Calculated properties

a fit to the RPA's screening (on r²SCAN's bands) predicts that RbAgC2 (P4/mmm) has an inverse range of the screening of 1.17 Å⁻¹.

r2SCAN meta-GGA predicts that CdCO3 (cadmium carbonate) (R32) has a formation energy of -1.48 eV/atom. In experiments on CdCO3 (G0_1, R-3c), the formation enthalpy is -747 kJ/mol, or -1.55 eV/atom (298 K).

HSE06+D3 predicts that BiBO3 (R3m) has a calculated band gap of 4.57 eV.

r2SCAN meta-GGA gives LiNbSe2 (P31m) a magnetic moment of 0.00 μB/atom.

DFT-LDA gives WC-type vanadium nitride a density of 6.61 g/cm³ and a states at Fermi level of 0.15 per eV per atom. Measurements on VN (rock-salt (B1), Fm-3m) find a density of 6.13 g/cm³ (theoretical density from lattice constant).

r2SCAN meta-GGA predicts that CuPdSe2 (Pmna) has a formation energy of -0.26 eV/atom.

r²SCAN+U+rVV10 predicts that MnIn2VI6 (P21/c) has a magnetic moment of 0.80 μB/atom.

r2SCAN meta-GGA gives Li5Cr2H12 (C2/m) a largest atomic moment of 1.74 μB, a magnetisation of 0.00 T and a lead of parallel spins over the best other order of -73 meV per magnetic atom.

r2SCAN meta-GGA gives IrPSe (P213) a magnetic moment of 0.00 μB/atom.

r2SCAN meta-GGA gives K3AlZrBr10 (P1) a magnetic moment of 0.00 μB/atom.

DFT (PBE) gives GdYSc2O6 (Pmc21) a density of 5.19 g/cm³, an energy above competing phases of 26 meV/atom and a cohesive energy of 6.99 eV/atom.

r2SCAN meta-GGA predicts that ScVRu2 (Fm-3m) has a bulk modulus of 210 GPa.

r²SCAN+rVV10 predicts that BaAg2SnTe4 (I222) has a bulk modulus of 28 GPa.

r²SCAN0 gives RbTlSr2F6 (Fm-3m) a calculated band gap of 7.77 eV.

HSE06 hybrid DFT gives PbYO2Br (I4mm) a calculated band gap of 4.04 eV.

r2SCAN meta-GGA gives LuPuO4 (P4/mmm) (remark: the magnetic order is undecided) a largest atomic moment of 2.92 μB, a magnetisation of 0.48 T and a lead of parallel spins over the best other order of 0.0 meV per magnetic atom.

r²SCANh gives 3R-AgScO2 a formation energy of -2.52 eV/atom.

r2SCAN meta-GGA gives full-Heusler Li2TlBi a formation energy of -0.42 eV/atom.

DFT (PBE) predicts that MnVO4 (P-1) has a density of 4.59 g/cm³, an energy above competing phases of 41 meV/atom and a cohesive energy of 5.65 eV/atom.

DFT (PBE) gives Zr2CH (Fd-3m) a formation energy of -0.69 eV/atom.

r²SCAN+U predicts that RbZrVF7 (Cmcm) has a density of 3.95 g/cm³ and an energy above competing phases of 23 meV/atom.

r2SCAN meta-GGA predicts that K2Mn5S6 (F222) has a density of 2.82 g/cm³, an energy above competing phases of 37 meV/atom and a cohesive energy of 3.94 eV/atom.

r2SCAN meta-GGA gives FeTiSiO5 (Cc) a magnetic moment of 0.00 μB/atom.

DFT (PBE) gives Au4Al (I4/m) a volume of 17.3 Å³/atom. Experimentally, Au4Al (P213) has a volume of 16.59 Å³/atom (diffraction).